How well do first-principles methods describe Tl3TaS4 (I-43m)?

Lattice constant a. Calculations give 7.927 Å with LAK, 7.688 Å with MS2, 7.804 Å with DFT-HSE06, 8.085 Å with RPBE, 7.613 Å with vdW-DF-cx, 7.599 Å with DFT-PBEsol, 7.666 Å with vdW-DF3-opt2, 7.843 Å with DFT-PBE, 7.694 Å with rev-vdW-DF2, 7.664 Å with PBE+D3, 7.797 Å with PBE0, 7.951 Å with BEEF-vdW, 7.747 Å with DFT-r2SCAN and 7.466 Å with DFT (LDA). In the lab it is 7.67 Å (diffraction).

Volume. Calculations give 29.63 Å³/atom with PBE0, 33.25 Å³/atom with BLYP, 29.22 Å³/atom with MACE-MPA-0 (machine-learned potential), 29.33 Å³/atom with r²SCAN-L, 29.1 Å³/atom with r²SCAN0, 27.43 Å³/atom with DFT-PBEsol, 28.35 Å³/atom with revTPSS, 27.15 Å³/atom with HSE06+D3, 30.15 Å³/atom with DFT-PBE, 26.01 Å³/atom with DFT (LDA), 30.25 Å³/atom with PET-OMat-S (machine-learned potential), 29.05 Å³/atom with DFT-r2SCAN, 29.7 Å³/atom with DFT-HSE06 and 29.08 Å³/atom with r²SCANh. Experiment gives 28.20 Å³/atom (diffraction).

Band gap. Calculations give 4.13 eV with r²SCAN0, on the r²SCAN+rVV10 structure, 3.74 eV with mTASK, on the r²SCAN+rVV10 structure, 2.40 eV with DFT-PBEsol, 2.22 eV with DFT (LDA), 2.51 eV with AM05, 2.55 eV with DFT-PBE, 2.34 eV with WC, 2.88 eV with r²SCAN+D4, 3.96 eV with PBE0, 3.05 eV with LAK, on the r²SCAN+rVV10 structure, 5.81 eV with CAM-B3LYP, on the r²SCAN+rVV10 structure, 2.58 eV with revTPSS, 2.88 eV with DFT-r2SCAN and 2.46 eV with rev-vdW-DF2. In the lab it is 2.6 eV (optical gap, optical transmittance edge) and 2.7 eV (optical absorption edge).